Calculated properties

ScBN2 in P4/mmm; PET-MAD-S 1.6 (machine-learned potential); bulk modulus 211 GPa
BaZrNi8Sn2 in Cmmm; MACE-MPA-0 (machine-learned potential); bulk modulus 120 GPa
Ag3Cu3Sn2 in Pm; MACE-MPA-0 (machine-learned potential); bulk modulus 81 GPa
Y6ScAlN8 in R-3m; PET-OMAD-S (machine-learned potential); bulk modulus 174 GPa
HfTaSi4 in F222; PET-OMat-S (machine-learned potential); bulk modulus 160 GPa
Zn4SSe2Te in P3m1; PET-OMAD-S (machine-learned potential); bulk modulus 60 GPa
Mg (magnesium) in Fm-3m; r2SCAN; bulk modulus 40 GPa [experiment: Mg (hcp, P63/mmc): bulk modulus 36.8 GPa (powder, 300 K, energy-dispersive synchrotron XRD)]
Ir2PdNiSi4 in Pm; MACE-MPA-0 (machine-learned potential); bulk modulus 174 GPa